At the PBEsol level, Al2Pd (Fm-3m) shows a volume of 17 Å³/atom.
According to r2SCAN+SOC, CuRh2Ir2 (Cm) (at 20 GPa) has a volume of 13 Å³/atom.
According to r2SCAN, Cu3Zn (P4/mmm) has a volume of 12 Å³/atom.
At the SevenNet-0 (machine-learned potential) level, PtNi (Pm-3m) shows a volume of 13 Å³/atom.
According to PBEsol, NiCuMoTi3 (I4/mmm) has a volume of 14 Å³/atom.
According to r2SCAN+SOC, GaInAg2Te4 (I-4) (at 8 GPa) has a volume of 28 Å³/atom.
At the r2SCAN+rVV10+SOC level, PtMoZr2 (Fm-3m) shows a volume of 18 Å³/atom.
Experimentally, unstrained TiB2 (P6/mmm) has a volume of 8.59 Å³/atom (diffraction). According to r2SCAN, hexagonal TiB2 (-1.2% equibiaxial strain in (10-10)) has a volume of 8 Å³/atom.
According to PET-OMAD-S (machine-learned potential), Al5GaN5As (Cm) has a volume of 12 Å³/atom.
At the PET-OMAD-S (machine-learned potential) level, TiRb2Br4Cl2 (I4/mmm) shows a volume of 30 Å³/atom.
According to PBEsol, In4CN2O (I-42m) has a volume of 16 Å³/atom.
According to LDA, CaCs2S2O8 (R-3m) has a volume of 15 Å³/atom.
According to PBEsol, Sc2Cu2SO3 (Cm) has a volume of 13 Å³/atom.
At the r2SCAN level, AgLaSrS3 (C2/m) shows a volume of 25 Å³/atom.
According to r2SCAN, Sr4Sb2O (I4mm) (uniaxial [001] strain of -2%) has a volume of 30 Å³/atom.
At the r2SCAN level, CrMoWC3 (P-6) shows a volume of 10 Å³/atom.